Computed values

Within HSE, spinel ZnIn2O4 [Fd-3m, #227] is found to have a calculated direct gap Eg^dir of 3.01 eV.
The (100) surface of Ag2HgGeSe4 [I-4, #82] was studied in r²SCAN, where its surface energy equals 0.30 J/m2.
SrNb2O6 [Pnma, #62] was studied in HSE, where its calculated E_gap equals 4.48 eV. Measurements on SrNb2O6 (P21/c) find a band gap of 4.18 eV (powder, UV-vis diffuse reflectance absorption edge).
Within r²SCAN, the (10-11) surface of rhombohedral PbNb2O6 [R3m, #160] is found to have a surface energy of 0.88 J/m2.